Within RPA@r2SCAN, LiO (lithium oxide) [Fm-3m] is found to have a ΔE (vs. P63/mmc phase) of 508.6 meV per atom.
Within DFT-PBEsol, the Mg-Y-In compound Mg2YIn3 [Cmmm] is found to have an average DOS within approximately ±0.2 eV of the Fermi level of 0.419 states/eV per atom.
Al3 As1 In1 P2 Sb1 [Cm] (-2% equibiaxial strain in (100)) was studied in DFT-HSE06, where its atomic volume equals 23.6 A^3/atom.
MnIr3Al2 [P-3m1] (spins up-down-up-down) was studied in DFT-r2SCAN, where its maximum local spin moment equals 3.858 μB and its relative total energy (ferromagnetic start = 0) equals 44.18 meV per Mn atom.
Ge1 Ir2 Mo2 Si3 [P4mm] was studied in DFT-HSE06, where its computed VBM–CBM gap equals 0.00 eV.
Within DFT-r2SCAN, Cd3Y2O6 (cadmium yttrium oxide) [R3m] is found to have an atomic volume of 16.0 A^3/atom.
Within DFT-PBEsol, wurtzite ZnSe [P6_3mc] is found to have an atomic volume of 22.4 A^3/atom. In the lab, ZnSe (P63mc) shows a volume of 22.39 Å³/atom (diffraction).
Within PBEsol+DMFT, the Co-Pd-Ni compound Co5PdNi2 [R3m] is found to have a largest persistent d-electron local moment in the paramagnet of 1.142 μB, a maximum equal-time d-shell moment of 1.736 μB and a QP mass enhancement of 2.571.
C4H4I2ZnN2 [Imma] (pressurized to 6 GPa) was studied in HSE06+D3(BJ), where its computed minimum vertical band gap equals 2.077 eV and its mh* (harmonic average over directions) equals 0.432 m₀.
Within MACE-MPA-0 (machine-learned potential), Rb3NiH6 (rubidium nickel hydride) [Fm-3m] is found to have a bulk modulus B of 14 GPa.
α-SnSe [Pnma] (+1.2% shear strain between [100] and [010]) was studied in DD-RSH-CAM, where its computed minimum vertical band gap equals 1.218 eV and its optical transition energy (median) equals 3.217 eV. As measured, unstrained SnSe (orthorhombic, Pnma) has a smallest direct gap of 1.2 eV (300 K).
UNCl [P4/nmm] (+1% uniaxial strain along [001]) was studied in HISS, where its net spin moment equals 0.67 μB per atom.